In experiments on unstrained ZrN (Fm-3m), the volume is 11.99 Å³/atom (diffraction). Within PW91, rock-salt zirconium(III) nitride (Fm-3m) (+2% uniaxial strain parallel to [001]) is found to have an average volume per atom of 12.4 Å³ per atom.
LiAgSnSb2 (P-4m2) was studied in PET-OMat-S (machine-learned potential), where its average volume per atom equals 28.4 Å³ per atom.
Within PBE, tetragonal PdPtCo2 (P4mm) ((110) biaxial strain, ε = -3.6%) is found to have an average volume per atom of 13.0 Å³ per atom.
Measurements on Bi4Ti3O12 (Fmmm) at ambient pressure find a volume of 12.97 Å³/atom (diffraction). Within PBE, monoclinic Bi4Ti3O12 (BIT) (C2/m) (P = 8 GPa) is found to have an average volume per atom of 12.4 Å³ per atom.
When unstrained Zn3P2 (P42/nmc) is measured, the volume is 18.59 Å³/atom (diffraction). α-trizinc diphosphide (P4_2/nmc) ((001) biaxial strain, ε = -0.8%) was studied in PBE, where its average volume per atom equals 18.7 Å³ per atom.
As measured, InN (P63mc) has a volume of 15.39 Å³/atom (diffraction). Within PBEsol, cubic InN (indium mononitride) (F-43m) is found to have an average volume per atom of 15.5 Å³ per atom.
In experiments on unstrained Ta2O5 (Pmmm), the volume is 12.73 Å³/atom (diffraction). Ta2O5 (Cmmm) (+0.8% uniaxial strain along [010]) was studied in SevenNet-l3i5 (machine-learned potential), where its average volume per atom equals 14.2 Å³ per atom.
tetragonal AlGa2As3 (I-4m2) was studied in GFN1-xTB (tight binding), where its average volume per atom equals 23.2 Å³ per atom.
rhombohedral AlYN2 (R-3m) was studied in PBEsol, where its average volume per atom equals 11.3 Å³ per atom.
Experiment gives unstrained BN (F-43m) a volume of 5.91 Å³/atom (diffraction). Within GFN1-xTB (tight binding), hexagonal BN (boron nitride) (P-6m2) ((0001) biaxial strain, ε = -2.4%) is found to have an average volume per atom of 8.9 Å³ per atom.
Within r²SCAN+D3(BJ), trigonal PtHf2Se4Te2 (P3m1) is found to have an average volume per atom of 25.4 Å³ per atom.
tetragonal ordered Ba0.5Ca0.5TiO3 (P4/mmm) ((110) biaxial strain, ε = +2.4%) was studied in rigid-ion Morse (force field), where its average volume per atom equals 12.5 Å³ per atom.
Within PBEsol, TaNbS2F4 (P4/mmm) is found to have an average volume per atom of 19.2 Å³ per atom.
Within r²SCAN, α-Mg3Bi2 (P-3m1) is found to have an average volume per atom of 27.9 Å³ per atom.
orthorhombic W3NbS8 (Pmm2) ((010) biaxial strain, ε = -1%) was studied in PBE+D3(BJ), where its average volume per atom equals 17.3 Å³ per atom.
Janus SnSSe (P3m1) (-2.4% biaxial strain in the (0001) plane) was studied in PBEsol+D3(BJ), where its average volume per atom equals 21.9 Å³ per atom.